Compound; Space group; Case; Theory; Remark; V/N [Å³/atom]; observed
C8H4N2S2; P2_1/c, monoclinic; -; HSE06+D3; -; 12.1; volume = 11.69 Å³/atom (153 K, diffraction)
Fe7Pt9; I4/mmm, tetragonal; -; EAM (force field); "not the ground state; doubtful: it relaxed to a cell whose proportions differ from the given one's by over 8%"; 13.1; -
NaSnBi; P6_3mc, hexagonal; -; PBEsol; -; 32.5; -
Sn2SSe3; P-1, triclinic; -; rev-vdW-DF2; -; 26.1; -
MgCd2Zn2O5; P1; P1 order; SevenNet-l3i5+D3(BJ) (machine-learned potential); -; 13.7; -
NiNb; Pm-3m, cubic; -; LDA; -; 13.7; -
Ru5CuAl6; Cmmm; -; PET-OMat-S (machine-learned potential); -; 13.5; -
MgHfNi4; F-43m; -; OFR2; -; 12.8; -
SiTe; P63mc; -; vdW-DF; -; 35.6; -
CePtPO; P4/nmm, tetragonal; at a pressure of 8 GPa; r²SCAN; -; 15.2; -
B3 BeSe; -; -; PBEsol; -; 16.9; -
V6WSi; Pm-3, cubic; -; optB88-vdW; -; 13.6; -
Pt2ZnSi2; P-3m1, trigonal; at a pressure of 8 GPa; HSEsol; -; 14.5; -
Sc4CoCu2Ga; R-3m, rhombohedral; biaxially strained by +1.2% in the (10-10) plane; HSE06; -; 17.3; -
Zn5HgO6; C2/m; -; r²SCAN; -; 10.6; -
stannite Cu2HgGeS4; I-42m, tetragonal; biaxially strained by -2% in the (110) plane; MACE-MPA-0+D3(BJ) (machine-learned potential); -; 19.3; unstrained Cu2HgGeS4 (I-42m): volume = 19.84 Å³/atom (diffraction)
NdCuGa3; I4mm; -; r²SCAN; -; 18.4; volume = 18.39 Å³/atom (293 K, diffraction)
Al4SiC4; P6_3mc, hexagonal; at a pressure of 1.5 GPa; r²SCAN; -; 11.1; Al4SiC4 (P63mc) at ambient pressure: volume = 11.20 Å³/atom (298 K, diffraction)
Co2Ni2IrAl5; P2/m, monoclinic; -; r²SCAN; -; 12.1; -
Y2Fe2In; Cmmm, orthorhombic; -; r²SCAN; -; 20.7; -
Pd5AuP; P4/mmm, tetragonal; -; SCAN; -; 15.1; -
Zr5Se4; I4/m, tetragonal; -; r²SCAN; -; 22.2; -
In5BP3Sb3; P3m1, trigonal; -; r²SCAN; -; 28.0; -
Ba2ZnS3; Pnma; +0.8% biaxial strain in the (001) plane; PET-OMat-S+D3(BJ) (machine-learned potential); -; 26.7; unstrained Ba2ZnS3 (Pnma): volume = 26.74 Å³/atom (diffraction)